First-principles data

We ran WC on CaCu5-type Ni5La in #191 (biaxially strained by +1.6% in the (0001) plane, cell otherwise fixed) and found that its magnetization M is 0.2 μB/atom.

When Ni2CdO4 in #227 is calculated with DFT-LDA (remark: doubtful: the average over energy may be far from the value at the Fermi level itself, and can even change the other way), the near-Fermi-level density of states (DOS, window half-width ≈ 0.4 eV) is 0.599 states/eV per atom and the spin polarisation of the electronic states near the Fermi level is 54.94 %.

We ran r2SCAN meta-GGA on Co3Ni4Cu3 in P3m1 (+1% biaxial strain in the (0001) plane) and found that its εzz (z normal to the (0001) plane) is -0.583 %.

We ran MS2 on gray antimony (Sb) and found that its volume per atom is 29 A^3/atom. Experimentally, Sb (R-3m) has a volume of 30.20 Å³/atom (diffraction).

We ran r2SCAN meta-GGA on MoSiC2 in #156 ((10-10) biaxial strain, ε = +1%) (remark: without LO-TO splitting) and found that its top zone-centre optical mode is 773 cm^-1.

We ran r2SCAN meta-GGA on Te in #12 (remark: doubtful) and found that its near-Fermi-level density of states (DOS, window half-width ≈ 0.2 eV) is 0.157 states/eV per atom.

We ran SevenNet-l3i5 (machine-learned potential) on NiBiO3 in #161 (remark: doubtful: it relaxed to a cell whose proportions differ from the given one's by over 8%) and found that its volume per atom is 13 A^3/atom.

We ran AM05 on TlSc2 in #194 and found that its formation energy is -0.3 eV atom⁻¹.

We ran PBE+D3(BJ) on ordered SnS0.75Se1.25 in #8 and found that its mass density is 5.422 g/cm3, its mean nearest-neighbour distance is 2.650 angstrom, its unit-cell parameter a is 24.11 angstrom, its length of lattice vector b is 3.778 angstrom, its c is 6.527 angstrom and its ∠(a, c) of the conventional cell is 95.77 degrees.

We ran DFT-LDA on Cd4RbAs3 in #166 ((0001) biaxial strain, ε = +2%) and found that its strain energy is 6.384 meV atom⁻¹ and its mean biaxial stress (tension positive) is 1.946 GPa.

When ordered Ge0.25Si0.75O2 in #143 is calculated with DFT (PBEsol), the formation energy is -2.6 eV atom⁻¹.

When Nb2S5 in #25 is calculated with DFT (PBEsol), the volume per atom is 22 A^3/atom.